{"compound": "Sc6SSe4Te4", "system": "2D sheet", "method": "PBEsol0", "calculated direct gap E_g,dir [eV]": 2.617}
{"compound": "Mg5Zn2O7", "space_group": "Immm, No. 71", "method": "DFT-PBEsol", "calculated direct gap E_g,dir [eV]": 2.719}
{"compound": "hafnium chloronitride", "space_group": "R-3m, No. 166", "system": "ε_biax = +0.8% in the (0001) plane", "method": "PBEsol0", "calculated direct gap E_g,dir [eV]": 4.306, "lab value": "unstrained HfNCl (R-3m): smallest direct gap 4.0 eV (powder, optical spectroscopy)"}
{"compound": "chalcopyrite magnesium silicon nitride", "system": "-3.6% equibiaxial strain in (001), other strain components zero", "method": "DFT-r2SCAN", "calculated direct gap E_g,dir [eV]": 4.351, "lab value": "MgSiN2 (Pna21): smallest direct gap 6.35 eV (film, optical transmittance)"}
{"compound": "CaCdAsI", "space_group": "Pmm2, No. 25", "system": "at the lattice parameters of CaMgAsI", "method": "DFT-PBEsol", "calculated direct gap E_g,dir [eV]": 1.283}
{"compound": "Mo2S3Se", "space_group": "P3m1, No. 156", "method": "LDA (VWN)", "calculated direct gap E_g,dir [eV]": 1.333}
{"compound": "MgZnO2", "space_group": "R3m, No. 160", "system": "+1.6% equibiaxial strain in (0001), other strain components zero", "method": "DFT-PBEsol", "calculated direct gap E_g,dir [eV]": 1.483, "lab value": "MgZnO2 (alloy, P63mc): band gap 4.5 eV (film)"}
{"compound": "Ti3GeO8", "space_group": "Cmmm", "method": "DFT-PBE", "calculated direct gap E_g,dir [eV]": 1.564}
{"compound": "SnSi3O8", "space_group": "P3, No. 143", "system": "pressurized to 1.5 GPa", "method": "HSE06@PBE", "calculated direct gap E_g,dir [eV]": 5.486}
{"compound": "Ta2O5", "space_group": "Cmmm", "system": "at 7.5 GPa", "method": "GW (G₀W₀@PBEsol)", "calculated direct gap E_g,dir [eV]": 4.270, "lab value": "Ta2O5 (Amm2) at ambient pressure: band gap 4.0 eV (powder, diffuse reflectance)"}
{"compound": "LaCl3", "space_group": "Fm-3m", "method": "DFT-HSE06", "calculated direct gap E_g,dir [eV]": 4.214, "lab value": "LaCl3 (P63/m): optical gap 6.53 eV (10 K, luminescence excitation spectrum)"}
{"compound": "monoclinic zirconium oxide", "system": "+2% uniaxial strain parallel to [001]", "method": "LAK", "calculated direct gap E_g,dir [eV]": 4.379, "lab value": "unstrained ZrO2 (monoclinic, P21/c): smallest direct gap 5.3 eV (electron energy loss spectroscopy)"}
{"compound": "HfZr3O8", "space_group": "I-42m, No. 121", "system": "-3.6% equibiaxial strain in (001), other strain components zero", "method": "PBE0", "calculated direct gap E_g,dir [eV]": 6.801}
{"compound": "In2TlScBr6", "space_group": "Fm-3m, No. 225", "system": "pressurized to 8 GPa", "method": "DFT (LDA)", "calculated direct gap E_g,dir [eV]": 0.964}
{"compound": "CdHgTe2", "space_group": "R3m", "method": "rSCAN", "calculated direct gap E_g,dir [eV]": 0.215}
{"compound": "epsilon-iron monosilicide", "space_group": "P213, No. 198", "method": "GW (G₀W₀@PBEsol)", "remark": "doubtful: the step to a band edge, which was taken from another method's bands, may not hold here", "calculated direct gap E_g,dir [eV]": 0.187, "lab value": "smallest direct gap 0.08 eV (single crystal, 4.2 K, infrared reflectivity and THz spectroscopy)"}